CaCr4C4 (I4/m), (130) surface by r2SCAN → work function 3.57 eV
Ti5Si3 (P63/mcm), (0001) surface by r2SCAN → work function 3.18 eV [measured: Ti5Si3 (P63/mcm): work function = 3.71 eV]
Ta3NbB(190) surface (Cmcm, #63) by r2SCAN+rVV10 → work function 4.83 eV
Lu3Fe7Co2(10-14) surface (R-3m, #166) by r2SCAN → work function 3.42 eV
Ag6Cd(35-81) surface (R-3, #148) by r2SCAN → work function 4.21 eV
UIr2Ge2 (P4/nmm), (102) surface by r2SCAN → work function 4.07 eV
Hf3CoGe3(20-1) surface (C2/m, #12), spin polarisation off by r2SCAN → work function 3.52 eV
A15 Nb3Bi(111) surface by r2SCAN → work function 3.78 eV
Sr2PtZn3 (Fmmm), (102) surface by r2SCAN → work function 3.11 eV
Ta2MnAl3(10-10) surface (P6_3/mmc, #194) by r2SCAN → work function 4.24 eV
ScNiIrSi3(114) surface (I4/mmm, #139), spin polarisation off by r2SCAN → work function 4.56 eV
Ta2SnC(0001) surface (P6_3/mmc, #194) by r2SCAN → work function 4.91 eV
Co5Ir2(112) surface (C2/m, #12) by r2SCAN → work function 5.18 eV
V3Ni(321) surface (Pm-3n, #223) by r2SCAN → work function 3.95 eV
Fe5B2(110) surface (C2/c, #15) by r2SCAN → work function 4.06 eV
Mn3Pd7 (Cmmm), (010) surface by r2SCAN+rVV10 → work function 4.64 eV
BaPd5P3(010) surface (Cmcm, #63) by r2SCAN → work function 4.34 eV
FeBe3(111) surface (Pm-3m, #221) by r2SCAN → work function 5.12 eV
Zr5Si3(001) surface (I4/mcm, #140) by r2SCAN → work function 3.54 eV
Zr2NiAl3 (R-3m), (21-31) surface by r2SCAN → work function 3.85 eV
9R Li (R-3m), (10-11) surface by r2SCAN+rVV10 → work function 3.18 eV [measured: Li (Im-3m): work function = 2.93 eV]
Fe3Co4Ga (R-3m), (11-20) surface by r2SCAN → work function 4.83 eV
Nb2Te(001) surface (C2/m, #12) by r2SCAN → work function 3.66 eV
Cu2Ag3(001) surface (P4/nmm, #129) by r2SCAN → work function 4.16 eV
La2Pt4Cu3(151) surface (Cmce, #64) by r2SCAN → work function 3.68 eV
AuCu3-type ScIn3(110) surface by r2SCAN → work function 3.99 eV
Y4ZrN5(310) surface (I4/m, #87) by r2SCAN → work function 1.84 eV
Nb6MoRu(11-20) surface (R-3m, #166) by r2SCAN+rVV10 → work function 4.52 eV
Li2Ta3N5 (C2/m), (010) surface by r2SCAN → work function 2.71 eV
MnFe8(10-10) surface (R-3, #148) by r2SCAN → work function 4.67 eV
CsCl-type SmRh(110) surface by r2SCAN → work function 3.38 eV
YCo9Si2 (I41/amd), (110) surface by r2SCAN → work function 4.08 eV